Calculated properties

* SiC: 4H-SiC with 2 C added, structure 8611a7: our DFT code (PBEsol) ΔE vs. initial structure -4.60 eV
* BaLaGa (space group Cmcm): r2SCAN+rVV10 computed energy band gap 0.00 eV
* Rb₂Ge₂O₃ (space group #199): r²SCAN magnetic moment 0.00 μB per atom
* RhSbS (space group #198): r2SCAN+rVV10 volume per atom 18.4 Å³/atom
* HoNi₄P₂ (space group #136): r²SCAN ΔEf -0.88 eV atom⁻¹
* Ti₂Os (space group #139), (0 0 1)-oriented surface: GGA-PBE vacuum work function 3.88 eV
* La₂Sn₂O₇ (space group #227): LDA crystal density 6.98 g/cc
* NaAlSi (space group P63/mmc): GGA-PBE volume per atom 23.7 Å³/atom; vs measured: NaAlSi (P4/nmm): volume 21.03 Å³/atom (diffraction)
* A-type Tm₂SiO₅: r²SCAN ΔEf -3.71 eV atom⁻¹
* Ag on MgS-capped InP(110) (cap thickness: 2 atomic layers): our DFT code (LDA) n-type barrier height φBn 0.932 eV, common logarithm of the midgap density of states (DOS) 13.07 per eV and cm², work per unit area to separate the interface into two free surfaces 1.34 J/m², pinning parameter S 0.44
* chalcostibite CuSbS₂, (0 1 1)-oriented surface: GGA-PBE γ_surf 0.23 J/m²
* K₂SnBr₆ (space group #128): r2SCAN+rVV10 volume per atom 31.8 Å³/atom
* LuNi₂B₂C (space group #139): r²SCAN crystal density 8.68 g/cc, signed distance to the hull of all other phases (positive above) -19 meV per atom, energy of cohesion 6.16 eV atom⁻¹, DOS(EF) 0.55 per eV per atom
* Li2BaIr3 (space group P6/mmm): GGA-PBE magnetic moment 0.00 μB per atom
* SrAl2Se4 (space group Cccm): r2SCAN+U, at the ground state's structure predicted position of the Eu(II) 5d state below the host CB edge 0.92 eV
* NbS₂ (space group #187): optB86b-vdW volume per atom 20.8 Å³/atom
* Pd on Pd(100), at 400 K and 0.5 ML/s: VASP (PBE) adatom diffusion barrier on a flat terrace 0.737 eV, migration barrier over a descending step 0.901 eV, common logarithm of the number of islands per square centimeter 12.93, fraction of the seed layer still exposed at 1 ML 29.9 %, fraction of atoms that exchange places with seed atoms 0.0 %
* Sr₃NPo (space group #221), (2 1 1)-oriented surface: r2SCAN+rVV10 vacuum work function 2.56 eV
* SrNiSn₃ (space group #107), (0 0 1)-oriented surface, no spin: GGA-PBE γ_surf 0.69 J/m²
* NaLiPtSn (space group #216), (3 3 1)-oriented surface: r²SCAN γ_surf 0.57 J/m²
* ThAl₂Si₂ (space group #164), (0001)-oriented surface: r²SCAN Ea(H₂O(g) dissociative adsorption, r2SCAN) 0.00 eV, activation barrier Ea for H₂O(ads) dissociation calculated with the r2SCAN functional 0.53 eV, r2SCAN saddle-point energy for H₂O dissociation -0.10 eV, r²SCAN adsorption energy E_ads of molecularly adsorbed H₂O -0.63 eV, DFT-r2SCAN energy of side-by-side H₂O dissociation products -0.79 eV
* PbHfO₄ (space group #7): HSE computed energy band gap 2.72 eV
* diamond cubic Si (space group Fd-3m): r²SCAN magnetic moment 0.00 μB per atom
* Ca₃Al₂Si₆ (space group #164), (011̄2)-oriented surface: r²SCAN γ_surf 0.73 J/m²